First-principles data

According to PET-OMAD-S+D3(BJ) (machine-learned potential), zinc-blende InSb in F-43m (remark: without LO-TO splitting) has a highest optical phonon frequency at Γ of 183 1/cm. Measurements on it find a highest zone-centre phonon of 179.6 cm⁻¹ (zincblende, 300 K, polarized micro-Raman). At the r2SCAN level, BiZnCsF6 in P312, No. 149 (remark: without LO-TO splitting) shows a highest optical phonon frequency at Γ of 436 1/cm. At the r2SCAN level, CdCuAgGeSe4 in I-4, No. 82 (remark: without LO-TO splitting) shows a highest optical phonon frequency at Γ of 261 1/cm. According to PBEsol, InSc2Zn in Cmcm, No. 63 (remark: without LO-TO splitting) has a highest optical phonon frequency at Γ of 269 1/cm.